Relaxed structures from a DFT study of W on C's site in Si2CN4 (Aea2)

They can include metastable forms and reference structures, such as a clean host or a free molecule. Learned potentials proposed many of the starting structures, and made any amorphous part.

A periodic cell (C11N48Si24W), relaxed in r2SCAN with forces of up to 0.43 eV/Å left:
84
Lattice="10.9346 0 0 5.4673 -6.963 -7.2743 5.4673 6.963 -7.2743" pbc="T T T"
C 16.373 0.02 -14.272
N 19.687 -0.947 -12.605
C 19.255 0.136 -12.124
N 13.809 -1.179 -11.834
C 13.695 0.024 -11.818
N 18.892 1.209 -11.773
N 13.601 1.23 -11.728
Si 13.148 -4.325 -9.693
Si 7.701 -4.082 -9.725
Si 15.856 -2.901 -9.674
Si 10.444 -2.809 -9.677
Si 16.963 2.718 -9.737
Si 11.441 2.859 -9.698
Si 8.699 4.181 -9.682
N 16.803 1.044 -9.61
Si 14.235 4.203 -9.625
C 16.469 -0.108 -9.504
N 16.164 -1.266 -9.36
N 10.785 -1.172 -9.4
C 10.946 0.026 -9.437
N 11.093 1.223 -9.422
N 12.936 3.275 -8.951
N 15.673 3.501 -8.97
N 11.631 -3.823 -8.937
N 17.116 -3.838 -8.941
N 14.368 -3.326 -8.93
N 8.915 -3.162 -8.93
N 7.51 3.163 -8.947
N 10.216 3.817 -8.94
Si 11.462 -4.138 -7.254
Si 14.211 -2.841 -7.294
Si 7.723 2.74 -7.277
Si 13.115 2.805 -7.307
Si 15.972 3.91 -7.335
Si 10.373 4.166 -7.263
Si 5.943 -4.199 -7.249
Si 8.702 -2.865 -7.246
N 5.613 5.498 -7.182
W 15.192 6.698 -7.163
N 13.748 -1.228 -7.109
C 8.251 -0.062 -7.054
C 13.577 -0.036 -7.147
N 8.262 1.143 -7.124
N 13.38 1.153 -7.144
N 16.151 -5.724 -6.954
N 10.694 5.798 -6.987
N 11.135 -5.761 -6.925
N 8.249 -1.264 -6.937
N 7.505 -3.894 -6.515
N 12.997 -3.801 -6.51
N 10.239 -3.165 -6.5
N 15.74 -3.081 -6.526
N 6.185 2.921 -6.516
N 11.634 3.24 -6.524
N 14.425 3.634 -6.547
N 8.872 3.774 -6.505
Si 14.294 4.19 -4.947
Si 7.677 -4.132 -4.805
Si 13.106 -4.051 -4.834
Si 4.942 -2.779 -4.843
Si 10.376 -2.735 -4.832
Si 6.006 2.774 -4.812
Si 11.504 2.91 -4.848
Si 8.702 4.143 -4.825
N 10.799 -1.109 -4.616
C 11.048 0.074 -4.61
N 11.33 1.249 -4.558
N 5.317 -1.179 -4.478
C 5.41 0.024 -4.481
N 5.467 1.227 -4.418
N 6.133 -3.789 -4.104
N 11.598 -3.737 -4.103
N 3.417 -3.154 -4.091
N 8.842 -3.034 -4.074
N 7.515 3.141 -4.079
N 12.986 3.463 -4.091
N 10.231 3.779 -4.09
N 4.821 3.868 -4.11
N 7.934 0.961 -2.388
N 2.666 1.246 -2.401
C 2.749 0.045 -2.302
N 2.842 -1.154 -2.177
N 8.81 -1.16 -1.598
C 8.599 0.185 -1.612

A periodic cell (C11N48Si24W, atomic moments summing to 1.5 μB), relaxed in r2SCAN with forces of up to 0.16 eV/Å left:
84
Lattice="10.9346 0 0 5.4673 -6.963 -7.2743 5.4673 6.963 -7.2743" pbc="T T T"
C 16.354 0.036 -14.286
N 19.571 -1.027 -12.583
C 19.167 0.063 -12.131
N 13.778 -1.18 -11.83
C 13.675 0.024 -11.832
N 13.585 1.23 -11.758
N 18.857 1.169 -11.811
Si 13.14 -4.261 -9.677
Si 7.708 -4.07 -9.726
Si 15.858 -2.865 -9.682
Si 10.441 -2.794 -9.697
Si 16.981 2.73 -9.737
Si 11.442 2.863 -9.702
Si 8.706 4.185 -9.688
N 16.824 1.059 -9.594
Si 14.243 4.167 -9.625
C 16.452 -0.08 -9.5
C 10.93 0.039 -9.464
N 10.775 -1.159 -9.434
N 16.102 -1.225 -9.361
N 11.071 1.234 -9.437
N 17.136 -3.76 -8.95
N 12.946 3.24 -8.954
N 15.686 3.499 -8.961
N 11.636 -3.786 -8.938
N 14.378 -3.314 -8.929
N 8.928 -3.15 -8.937
N 7.52 3.175 -8.942
N 10.227 3.834 -8.944
Si 5.989 -4.127 -7.266
Si 11.458 -4.123 -7.258
Si 14.208 -2.851 -7.283
Si 8.732 -2.832 -7.255
Si 7.742 2.746 -7.277
Si 13.106 2.781 -7.304
Si 15.967 3.846 -7.309
Si 10.381 4.177 -7.264
W 15.357 6.748 -7.163
N 5.373 -5.683 -7.057
N 13.699 -1.257 -7.084
C 13.539 -0.063 -7.133
C 8.314 -0.028 -7.075
N 13.346 1.124 -7.138
N 8.357 1.176 -7.137
N 5.631 5.424 -7.144
N 11.058 -5.735 -6.963
N 8.285 -1.229 -6.961
N 10.721 5.807 -6.986
N 7.533 -3.831 -6.51
N 13.006 -3.843 -6.522
N 10.262 -3.128 -6.499
N 15.741 -3.07 -6.525
N 6.196 2.85 -6.511
N 11.63 3.236 -6.524
N 14.427 3.577 -6.54
N 8.872 3.8 -6.506
Si 14.281 4.182 -4.954
Si 7.686 -4.121 -4.814
Si 13.117 -4.101 -4.841
Si 4.94 -2.792 -4.841
Si 10.391 -2.732 -4.822
Si 6.011 2.753 -4.806
Si 11.501 2.913 -4.844
Si 8.703 4.153 -4.828
N 10.77 -1.101 -4.575
C 11.022 0.081 -4.586
N 5.303 -1.187 -4.473
N 11.294 1.257 -4.545
C 5.422 0.009 -4.447
N 5.521 1.207 -4.341
N 6.146 -3.781 -4.106
N 11.614 -3.737 -4.106
N 3.42 -3.182 -4.092
N 8.86 -3.054 -4.069
N 7.529 3.125 -4.075
N 12.99 3.432 -4.094
N 10.235 3.804 -4.096
N 4.823 3.852 -4.123
N 2.649 1.253 -2.361
C 2.74 0.051 -2.289
N 2.843 -1.149 -2.196
N 7.909 1.021 -2.237
C 8.464 0.061 -1.652
N 8.73 -1.204 -1.645

A periodic cell (C11N48Si24W, charge -3, atomic moments summing to 0.7 μB), relaxed in r2SCAN with forces of up to 0.19 eV/Å left:
84
Lattice="10.9346 0 0 5.4673 -6.963 -7.2743 5.4673 6.963 -7.2743" pbc="T T T"
W 20.655 -0.02 -14.366
C 16.388 0.033 -14.336
C 19.457 -0.023 -12.568
N 19.216 -1.204 -11.994
N 19.066 1.09 -11.954
C 13.711 0.05 -11.869
N 13.852 -1.15 -11.843
N 13.599 1.255 -11.82
Si 13.159 -4.315 -9.695
Si 7.689 -4.118 -9.7
Si 10.433 -2.817 -9.726
Si 15.856 -2.849 -9.696
Si 16.98 2.748 -9.719
Si 11.48 2.853 -9.717
Si 8.727 4.14 -9.719
Si 14.25 4.279 -9.605
C 16.434 -0.052 -9.46
C 10.938 0.019 -9.507
N 11.125 1.211 -9.495
N 10.769 -1.174 -9.44
N 16.066 -1.198 -9.428
N 16.774 1.099 -9.406
N 11.645 -3.777 -8.959
N 12.972 3.239 -8.966
N 15.724 3.61 -8.962
N 10.241 3.789 -8.95
N 17.137 -3.706 -8.937
N 14.378 -3.289 -8.946
N 8.932 -3.191 -8.94
N 7.536 3.18 -8.945
Si 11.488 -4.122 -7.285
Si 8.761 -2.823 -7.269
Si 14.195 -2.84 -7.297
Si 7.723 2.794 -7.279
Si 13.116 2.802 -7.308
Si 15.92 3.978 -7.272
Si 10.401 4.172 -7.277
Si 5.972 -4.061 -7.247
C 13.493 -0.055 -7.171
N 13.271 1.125 -7.174
N 13.664 -1.245 -7.128
C 8.342 0.012 -7.089
N 8.338 1.217 -7.095
N 10.765 5.801 -7.053
N 11.024 -5.731 -7.02
N 5.341 -5.559 -6.971
N 8.367 -1.192 -7.026
N 5.422 5.52 -6.883
N 7.532 -3.754 -6.504
N 12.999 -3.807 -6.542
N 10.274 -3.152 -6.504
N 15.746 -2.95 -6.534
N 6.194 2.933 -6.535
N 11.62 3.214 -6.525
N 14.412 3.535 -6.51
N 8.883 3.833 -6.517
Si 13.201 -4.306 -4.879
Si 14.212 4.188 -4.906
Si 7.705 -4.076 -4.818
Si 4.917 -2.778 -4.834
Si 10.453 -2.825 -4.813
Si 6.013 2.79 -4.836
Si 11.494 2.842 -4.848
Si 8.72 4.161 -4.832
N 10.917 -1.205 -4.567
C 11 -0.001 -4.611
N 11.106 1.201 -4.617
C 5.436 0.002 -4.467
N 5.562 1.195 -4.492
N 5.277 -1.191 -4.375
N 11.65 -3.861 -4.121
N 6.161 -3.753 -4.117
N 3.411 -3.197 -4.11
N 8.899 -3.054 -4.067
N 7.527 3.167 -4.093
N 13.007 3.163 -4.101
N 4.799 3.78 -4.113
N 10.251 3.786 -4.106
N 7.908 0.997 -2.353
N 2.894 -1.187 -2.183
C 2.719 0.006 -2.184
N 2.553 1.2 -2.141
N 8.671 -1.157 -1.657
C 8.51 0.181 -1.513

A periodic cell (C11N48Si24W, charge +2), relaxed in r2SCAN with forces of up to 0.96 eV/Å left:
84
Lattice="10.9346 0 0 5.4673 -6.963 -7.2743 5.4673 6.963 -7.2743" pbc="T T T"
C 16.484 -0.09 -14.272
C 13.599 -0.06 -11.966
N 13.437 1.131 -12.048
N 13.751 -1.254 -11.843
C 19.153 -0.02 -11.782
N 19.044 1.18 -11.818
N 19.254 -1.225 -11.677
Si 14.15 4.023 -9.762
Si 13.261 -4.205 -9.663
Si 10.469 -2.971 -9.671
Si 15.845 -2.722 -9.713
Si 11.463 2.688 -9.71
Si 16.934 2.848 -9.722
Si 8.782 4.092 -9.68
Si 7.603 -4.203 -9.65
N 11.169 1.033 -9.496
N 16.239 -1.142 -9.38
C 10.996 -0.163 -9.431
C 16.434 0.046 -9.443
N 16.645 1.225 -9.436
N 10.832 -1.358 -9.308
N 11.693 -4.02 -8.955
N 15.653 3.749 -8.988
N 17.026 -3.742 -8.933
N 8.936 -3.407 -8.931
N 14.36 -3.121 -8.92
N 12.959 3.125 -8.936
N 7.478 3.289 -8.937
N 10.251 3.653 -8.928
N 16.169 5.985 -7.794
Si 15.864 4.272 -7.353
Si 8.793 -2.81 -7.304
Si 7.651 2.857 -7.275
Si 10.444 4.055 -7.259
Si 11.526 -4.25 -7.24
Si 5.955 -3.813 -7.194
Si 14.143 -2.692 -7.248
N 8.473 -1.152 -7.222
C 8.191 0.023 -7.162
Si 13.201 2.848 -7.243
N 13.554 -1.126 -7.05
N 7.903 1.195 -7.071
N 10.857 5.681 -7.075
C 13.652 0.078 -7.016
N 11.179 -5.861 -6.878
N 5.422 -5.433 -6.866
N 13.738 1.28 -6.919
N 10.288 -3.236 -6.557
N 13.04 -3.811 -6.518
N 7.503 -3.65 -6.521
N 15.7 -2.833 -6.482
N 11.659 3.091 -6.489
N 6.176 3.391 -6.517
N 8.923 3.737 -6.511
N 14.367 3.947 -6.521
Si 7.637 -4.187 -4.892
Si 10.409 -2.875 -4.884
Si 6.029 2.839 -4.876
Si 13.181 -4.164 -4.839
Si 4.952 -2.717 -4.763
N 5.628 1.205 -4.782
Si 11.473 2.766 -4.813
Si 8.747 4.111 -4.841
Si 14.217 4.149 -4.792
N 10.698 -1.21 -4.646
C 5.487 0.03 -4.569
C 10.864 -0.023 -4.585
N 11.004 1.174 -4.392
N 5.346 -1.142 -4.293
N 6.144 -3.805 -4.099
N 11.653 -3.776 -4.116
N 8.898 -3.281 -4.138
N 3.424 -3.142 -4.079
N 7.576 3.058 -4.076
N 13.021 3.058 -4.064
N 4.812 3.752 -4.081
N 10.278 3.804 -4.092
N 8.222 -1.235 -2.376
C 8.421 -0.079 -2.209
N 3.039 -1.143 -2.119
C 2.479 -0.11 -2.035
N 8.74 1.132 -1.961
N 1.821 0.971 -1.895
W 10.778 0.666 -1.108

A periodic cell (C11N48Si24W, charge -2), relaxed in r2SCAN with forces of up to 0.34 eV/Å left:
84
Lattice="10.9346 0 0 5.4673 -6.963 -7.2743 5.4673 6.963 -7.2743" pbc="T T T"
W 20.579 -0.15 -14.353
C 16.343 0.042 -14.302
N 19.601 -1.068 -12.679
C 19.411 0.266 -12.641
N 13.829 -1.157 -11.816
C 13.706 0.045 -11.82
N 18.86 1.057 -11.78
N 13.608 1.252 -11.748
Si 13.146 -4.322 -9.691
Si 7.708 -4.065 -9.723
Si 15.859 -2.879 -9.669
Si 10.445 -2.8 -9.701
Si 16.968 2.736 -9.707
Si 11.46 2.878 -9.699
Si 8.708 4.162 -9.707
Si 14.264 4.244 -9.586
C 10.934 0.045 -9.483
N 11.088 1.241 -9.467
N 10.784 -1.154 -9.434
N 16.098 -1.234 -9.376
C 16.426 -0.074 -9.441
N 16.743 1.084 -9.436
N 11.642 -3.781 -8.937
N 17.144 -3.762 -8.933
N 14.378 -3.335 -8.927
N 8.932 -3.152 -8.923
N 7.529 3.172 -8.937
N 12.957 3.272 -8.944
N 15.709 3.571 -8.941
N 10.23 3.83 -8.939
Si 5.973 -4.19 -7.253
Si 11.463 -4.12 -7.258
Si 14.204 -2.892 -7.276
Si 7.739 2.761 -7.272
Si 13.11 2.76 -7.303
Si 15.961 3.933 -7.258
Si 10.392 4.18 -7.26
Si 8.731 -2.831 -7.243
C 13.506 -0.095 -7.178
N 13.216 1.072 -7.241
N 5.329 -5.714 -7.077
N 13.751 -1.271 -7.083
C 8.321 -0.016 -7.07
N 8.382 1.189 -7.121
N 10.972 -5.72 -7.002
N 8.275 -1.22 -6.967
N 10.755 5.806 -6.994
N 5.49 5.466 -6.922
N 7.531 -3.834 -6.503
N 12.99 -3.844 -6.51
N 10.264 -3.122 -6.487
N 15.746 -3.089 -6.524
N 6.207 2.864 -6.524
N 11.627 3.225 -6.519
N 14.435 3.454 -6.507
N 8.879 3.818 -6.503
Si 14.278 4.223 -4.976
Si 13.144 -4.262 -4.83
Si 7.701 -4.093 -4.799
Si 4.918 -2.804 -4.843
Si 10.427 -2.764 -4.799
Si 6.005 2.774 -4.821
Si 11.512 2.908 -4.834
Si 8.705 4.159 -4.819
N 10.849 -1.132 -4.566
C 11.056 0.059 -4.582
N 11.294 1.243 -4.555
N 5.256 -1.189 -4.482
C 5.4 0.009 -4.48
N 5.509 1.206 -4.41
N 6.159 -3.753 -4.099
N 11.622 -3.797 -4.093
N 3.414 -3.218 -4.095
N 8.875 -3.026 -4.05
N 7.517 3.155 -4.079
N 12.994 3.411 -4.089
N 4.807 3.828 -4.105
N 10.234 3.786 -4.086
N 7.894 0.965 -2.393
C 2.744 0.045 -2.29
N 2.645 1.248 -2.332
N 2.859 -1.158 -2.225
N 8.773 -1.131 -1.569
C 8.498 0.193 -1.545

A periodic cell (C11N48Si24W, charge -1, atomic moments summing to 0.7 μB), relaxed in r2SCAN with forces of up to 0.30 eV/Å left:
84
Lattice="10.9346 0 0 5.4673 -6.963 -7.2743 5.4673 6.963 -7.2743" pbc="T T T"
C 16.343 0.045 -14.296
N 19.668 -1.061 -12.641
C 19.374 0.202 -12.533
N 13.81 -1.162 -11.808
C 13.699 0.042 -11.815
N 18.848 1.093 -11.817
N 13.608 1.25 -11.749
Si 13.142 -4.322 -9.687
Si 7.71 -4.064 -9.717
Si 15.854 -2.88 -9.668
Si 10.449 -2.794 -9.697
Si 16.975 2.728 -9.721
Si 11.453 2.88 -9.699
Si 8.705 4.171 -9.705
Si 14.256 4.234 -9.596
C 16.439 -0.084 -9.458
C 10.941 0.047 -9.477
N 16.795 1.064 -9.501
N 11.082 1.245 -9.453
N 10.795 -1.152 -9.444
N 16.089 -1.234 -9.356
N 15.7 3.541 -8.95
N 11.636 -3.788 -8.939
N 17.136 -3.777 -8.934
N 14.375 -3.339 -8.928
N 8.929 -3.14 -8.927
N 7.522 3.18 -8.937
N 12.95 3.281 -8.944
N 10.226 3.837 -8.941
Si 5.974 -4.178 -7.252
Si 11.447 -4.119 -7.26
Si 14.197 -2.884 -7.284
Si 7.748 2.762 -7.272
Si 13.102 2.762 -7.307
Si 15.952 3.876 -7.283
Si 10.394 4.186 -7.261
Si 8.724 -2.821 -7.244
C 13.518 -0.09 -7.175
N 13.267 1.086 -7.235
N 13.728 -1.273 -7.08
C 8.309 -0.014 -7.067
N 8.379 1.191 -7.12
W 15.144 6.792 -7.098
N 5.318 -5.718 -7.031
N 10.954 -5.716 -6.987
N 8.252 -1.217 -6.964
N 5.5 5.453 -7.004
N 10.786 5.806 -6.99
N 7.527 -3.838 -6.506
N 12.984 -3.846 -6.52
N 10.258 -3.108 -6.492
N 15.735 -3.098 -6.526
N 6.207 2.87 -6.517
N 11.627 3.223 -6.519
N 14.431 3.482 -6.514
N 8.879 3.826 -6.504
Si 14.292 4.18 -4.958
Si 13.125 -4.202 -4.843
Si 7.697 -4.099 -4.801
Si 4.92 -2.806 -4.845
Si 10.411 -2.746 -4.807
Si 6.018 2.756 -4.812
Si 11.509 2.91 -4.836
Si 8.707 4.16 -4.817
N 10.823 -1.118 -4.55
C 11.057 0.067 -4.573
N 5.252 -1.192 -4.49
C 5.397 0.004 -4.478
N 11.321 1.247 -4.546
N 5.506 1.202 -4.398
N 6.154 -3.762 -4.102
N 11.614 -3.78 -4.1
N 3.413 -3.219 -4.096
N 8.866 -3.025 -4.052
N 7.527 3.142 -4.079
N 12.993 3.428 -4.085
N 4.824 3.831 -4.111
N 10.237 3.792 -4.086
N 7.892 0.963 -2.373
C 2.746 0.051 -2.298
N 2.653 1.255 -2.336
N 2.849 -1.152 -2.235
N 8.799 -1.133 -1.563
C 8.506 0.191 -1.544

A periodic cell (C11N48Si24W, charge -1, atomic moments summing to 0.7 μB), relaxed in r2SCAN with forces of up to 0.26 eV/Å left:
84
Lattice="10.9346 0 0 5.4673 -6.963 -7.2743 5.4673 6.963 -7.2743" pbc="T T T"
C 16.412 -0.014 -14.308
N 13.577 1.244 -11.984
N 19.251 -1.231 -11.856
C 13.663 0.043 -11.942
C 19.168 -0.025 -11.871
N 13.77 -1.157 -11.835
N 19.07 1.178 -11.815
Si 7.602 -4.218 -9.666
Si 13.149 -4.209 -9.71
Si 10.411 -2.901 -9.71
Si 15.826 -2.758 -9.688
Si 11.434 2.769 -9.711
Si 16.988 2.794 -9.701
Si 14.18 4.046 -9.695
Si 8.767 4.295 -9.673
C 10.912 -0.07 -9.501
C 16.428 0.017 -9.454
N 11.057 1.129 -9.494
N 10.764 -1.267 -9.448
N 15.95 -1.091 -9.424
N 16.91 1.122 -9.428
N 15.648 3.556 -8.957
N 11.64 -3.847 -8.946
N 17.107 -3.578 -8.912
N 8.922 -3.33 -8.944
N 14.349 -3.248 -8.939
N 12.95 3.091 -8.948
N 7.502 3.336 -8.94
N 10.249 3.742 -8.935
Si 11.474 -4.173 -7.257
Si 14.163 -2.846 -7.274
Si 8.807 -2.746 -7.316
N 8.586 -1.071 -7.299
Si 13.109 2.764 -7.263
Si 7.682 2.902 -7.288
Si 10.418 4.141 -7.276
Si 15.843 4.067 -7.313
N 16.183 5.694 -7.343
Si 6.037 -3.956 -7.22
C 8.338 0.103 -7.196
N 13.593 -1.264 -7.083
C 13.544 -0.061 -7.057
N 8.113 1.28 -7.058
N 11.009 -5.772 -6.976
N 13.473 1.14 -6.974
N 10.886 5.746 -7.017
N 5.833 -5.552 -6.729
N 13.005 -3.872 -6.513
N 7.531 -3.497 -6.483
N 10.296 -3.14 -6.522
N 15.69 -3.033 -6.517
N 11.601 3.143 -6.511
N 6.158 3.158 -6.524
N 14.337 3.712 -6.518
N 8.891 3.858 -6.515
Si 7.66 -4.093 -4.885
Si 6.012 2.813 -4.857
Si 13.18 -4.166 -4.822
Si 4.93 -2.782 -4.825
Si 10.422 -2.832 -4.829
Si 11.439 2.815 -4.832
Si 14.182 4.102 -4.849
Si 8.722 4.192 -4.838
N 5.419 -1.193 -4.554
C 5.518 0.004 -4.571
C 10.89 -0.002 -4.584
N 10.96 1.203 -4.6
N 10.806 -1.206 -4.5
N 5.645 1.202 -4.538
N 6.148 -3.785 -4.099
N 11.637 -3.826 -4.108
N 8.9 -3.186 -4.1
N 3.414 -3.127 -4.081
N 12.97 3.117 -4.085
N 7.525 3.181 -4.101
N 4.775 3.759 -4.114
N 10.249 3.836 -4.094
N 3.234 -0.992 -2.234
C 8.183 -0.089 -2.211
N 8.033 1.111 -2.225
N 8.324 -1.286 -2.149
N 2.006 1.074 -2.028
C 2.352 -0.202 -1.743
W 11.464 0.198 -0.77

A periodic cell (C11N48Si24W, charge +1, atomic moments summing to 0.7 μB), relaxed in r2SCAN with forces of up to 0.57 eV/Å left:
84
Lattice="10.9346 0 0 5.4673 -6.963 -7.2743 5.4673 6.963 -7.2743" pbc="T T T"
C 16.372 0.022 -14.274
N 19.724 -0.931 -12.603
C 19.281 0.156 -12.123
N 13.8 -1.18 -11.842
C 13.699 0.023 -11.811
N 18.904 1.222 -11.78
N 13.61 1.228 -11.709
Si 13.119 -4.223 -9.69
Si 7.698 -4.085 -9.73
Si 15.86 -2.894 -9.681
Si 10.423 -2.788 -9.674
Si 16.981 2.711 -9.74
Si 11.44 2.866 -9.694
Si 8.701 4.188 -9.678
N 16.802 1.045 -9.602
Si 14.257 4.155 -9.642
C 16.468 -0.108 -9.499
N 16.162 -1.265 -9.356
N 10.765 -1.155 -9.407
C 10.947 0.04 -9.426
N 11.118 1.233 -9.394
N 17.107 -3.846 -8.95
N 15.691 3.504 -8.959
N 11.62 -3.792 -8.929
N 14.368 -3.316 -8.924
N 8.902 -3.156 -8.93
N 7.518 3.158 -8.943
N 12.937 3.307 -8.946
N 10.221 3.828 -8.943
Si 5.936 -4.216 -7.266
Si 14.209 -2.831 -7.282
Si 7.736 2.719 -7.278
Si 13.114 2.811 -7.306
Si 15.977 3.857 -7.315
Si 10.374 4.168 -7.265
Si 11.446 -4.128 -7.246
Si 8.681 -2.874 -7.246
N 13.439 1.171 -7.153
N 5.627 5.473 -7.189
W 15.199 6.627 -7.159
N 13.771 -1.215 -7.093
C 13.613 -0.021 -7.145
N 8.274 1.125 -7.116
N 16.097 -5.758 -7.046
C 8.235 -0.08 -7.043
N 10.714 5.797 -6.981
N 11.127 -5.756 -6.945
N 8.205 -1.282 -6.919
N 14.42 3.667 -6.552
N 7.494 -3.929 -6.52
N 12.985 -3.789 -6.512
N 10.221 -3.162 -6.498
N 15.733 -3.12 -6.522
N 6.191 2.89 -6.503
N 11.634 3.235 -6.528
N 8.873 3.767 -6.508
Si 11.503 2.909 -4.851
Si 14.293 4.195 -4.936
Si 7.671 -4.148 -4.808
Si 13.104 -4.034 -4.835
Si 4.944 -2.791 -4.844
Si 10.374 -2.729 -4.836
Si 6.004 2.762 -4.797
Si 8.71 4.15 -4.835
N 10.778 -1.104 -4.603
C 11.045 0.076 -4.608
N 11.333 1.249 -4.557
N 5.337 -1.188 -4.506
C 5.431 0.012 -4.472
N 5.511 1.213 -4.362
N 6.132 -3.799 -4.103
N 11.596 -3.73 -4.101
N 3.417 -3.145 -4.09
N 8.839 -3.042 -4.077
N 7.518 3.152 -4.079
N 12.984 3.468 -4.095
N 10.231 3.779 -4.094
N 4.82 3.864 -4.109
N 2.671 1.247 -2.407
C 2.746 0.047 -2.303
N 7.911 1.034 -2.325
N 2.83 -1.152 -2.17
C 8.493 0.126 -1.717
N 8.855 -1.134 -1.631

A periodic cell (C23N96Si48W, charge +2), relaxed in r2SCAN with forces of up to 0.13 eV/Å left:
168
Lattice="0 -13.9259 0 0 0 -14.5487 10.9346 -6.963 -7.2743" pbc="T T T"
N 10.248 -17.149 -21.075
N 8.847 -7.901 -19.839
Si 8.851 -9.75 -19.484
Si 7.62 -17.949 -19.364
Si 10.417 -16.773 -19.408
C 8.365 -6.814 -19.381
N 10.803 -15.153 -19.187
N 7.951 -5.754 -19.071
N 7.525 -10.435 -18.66
N 10.309 -10.127 -18.685
N 6.133 -17.613 -18.622
N 8.891 -17.076 -18.642
Si 8.729 -16.627 -16.973
Si 7.703 -10.95 -16.996
Si 4.895 -9.743 -16.95
Si 10.449 -9.717 -16.994
C 8.235 -13.785 -16.86
N 8.105 -12.586 -16.898
N 10.788 -8.072 -16.879
Si 5.999 -4.087 -16.944
N 8.372 -14.984 -16.793
C 10.92 -20.807 -16.745
N 5.155 -8.091 -16.66
C 5.426 -6.914 -16.721
N 5.708 -5.74 -16.738
N 7.513 -17.595 -16.221
N 10.242 -16.988 -16.228
N 6.184 -10.654 -16.233
N 3.399 -10.229 -16.226
N 8.93 -10.024 -16.223
N 4.762 -3.156 -16.205
Si 0.448 -11.253 -14.564
Si 6.04 -11.085 -14.566
Si 7.687 -17.957 -14.546
Si 4.9 -16.719 -14.531
Si 10.404 -16.627 -14.548
Si 3.193 -9.957 -14.542
Si 8.754 -9.663 -14.54
Si 2.305 -4.364 -14.548
N 5.802 -12.747 -14.364
N 2.834 -5.956 -14.352
N 0.242 -1.582 -14.406
N 10.806 -15.015 -14.277
C 5.483 -13.911 -14.329
N 8.388 -8.037 -14.288
C 2.764 -7.163 -14.313
C 8.245 -6.84 -14.315
N 8.109 -5.644 -14.283
N 5.172 -15.076 -14.24
N 2.699 -8.365 -14.216
N 6.16 -17.648 -13.803
N 8.881 -16.961 -13.795
N 1.996 -11.01 -13.811
N 7.53 -10.634 -13.792
N 4.738 -10.226 -13.813
N 10.263 -10.025 -13.776
N 0.745 -4.197 -13.759
N 3.41 -3.279 -13.788
Si 4.893 -9.776 -12.164
Si 8.735 -16.631 -12.113
Si 2.175 -11.211 -12.093
Si 7.696 -10.988 -12.115
Si 10.459 -9.705 -12.097
Si 5.999 -4.118 -12.144
Si 3.251 -2.88 -12.124
N 5.214 -8.124 -11.969
C 5.448 -6.941 -11.951
Si 0.576 -4.285 -12.036
N 2.809 -15.197 -11.889
N 5.693 -5.76 -11.871
N 8.392 -15 -11.795
C 2.678 -14.003 -11.829
C 8.265 -13.798 -11.844
N 8.152 -12.594 -11.822
C -0.001 -7.008 -11.753
N 2.53 -12.811 -11.698
N 10.916 -8.121 -11.743
N 0.12 -5.824 -11.531
N 7.508 -17.632 -11.386
N 10.236 -17.067 -11.369
N 0.659 -10.796 -11.365
N 6.162 -10.667 -11.391
N 3.392 -10.18 -11.403
N 4.779 -3.172 -11.376
N 8.898 -9.957 -11.335
N 2.082 -3.872 -11.338
Si 7.618 -18.018 -9.737
Si 10.408 -16.841 -9.68
Si 4.937 -16.685 -9.715
Si 0.502 -11.051 -9.665
Si 5.995 -11.036 -9.727
Si 3.243 -9.753 -9.736
Si 8.845 -9.813 -9.638
N 7.924 -5.853 -9.627
Si 2.234 -4.128 -9.642
N 5.344 -15.06 -9.485
C 5.53 -13.868 -9.491
N 2.889 -8.114 -9.538
N 5.735 -12.678 -9.439
C 2.746 -6.922 -9.432
C 8.364 -6.913 -9.356
N 10.745 -15.248 -9.26
N 0.091 -12.654 -9.305
N 2.612 -5.732 -9.266
N 2.028 -10.687 -8.952
N 10.284 -10.428 -8.954
N 4.761 -10.105 -8.967
N 6.146 -17.678 -8.939
N 8.896 -17.242 -8.925
N 7.496 -10.594 -8.946
N 8.887 -8.007 -8.938
N 0.709 -3.703 -8.938
N 3.437 -3.103 -8.946
Si 8.738 -16.774 -7.273
Si 7.646 -11.117 -7.307
Si 2.189 -11.032 -7.276
Si 10.556 -10.185 -7.29
Si 4.925 -9.739 -7.293
Si 5.967 -4.089 -7.252
Si 0.534 -4.05 -7.258
Si 3.275 -2.724 -7.276
N 10.558 -19.786 -7.147
N 8.348 -15.14 -7.078
C 8.187 -13.946 -7.133
N 8.028 -12.747 -7.149
W 9.808 -7.456 -7.118
N 2.909 -15.032 -7.01
C 2.732 -13.841 -7.03
N 2.557 -12.65 -6.987
N 5.356 -8.117 -7.045
C 0 -6.855 -7.023
C 5.458 -6.915 -7.05
N 0.127 -5.658 -6.979
N 5.613 -5.72 -6.994
N 8.966 -10.22 -6.582
N 7.508 -17.72 -6.503
N 0.674 -10.658 -6.536
N 6.171 -10.69 -6.534
N 3.421 -10.074 -6.528
N 2.062 -3.7 -6.537
N 4.789 -3.084 -6.507
Si 0.514 -11.056 -4.877
Si 2.237 -4.106 -4.882
Si 4.911 -16.629 -4.824
Si 6.024 -10.987 -4.843
Si 3.242 -9.739 -4.845
N 5.263 -14.99 -4.567
C 0.048 -13.882 -4.593
C 5.543 -13.814 -4.581
N 0.105 -12.681 -4.639
N 2.832 -8.124 -4.567
C 2.749 -6.922 -4.638
N 2.674 -5.719 -4.65
N 5.843 -12.643 -4.543
N 2.032 -10.736 -4.115
N 4.766 -10.084 -4.094
N 0.702 -3.808 -4.126
N 3.409 -3.117 -4.085
Si 2.198 -11.186 -2.462
Si 0.615 -4.319 -2.498
Si 3.231 -2.855 -2.39
N 2.588 -12.81 -2.272
N 0.333 -5.962 -2.342
C 2.679 -14.007 -2.188
C 0.069 -7.125 -2.194
N 2.76 -15.202 -2.048
N 0.667 -10.901 -1.689
N 2.078 -3.932 -1.665
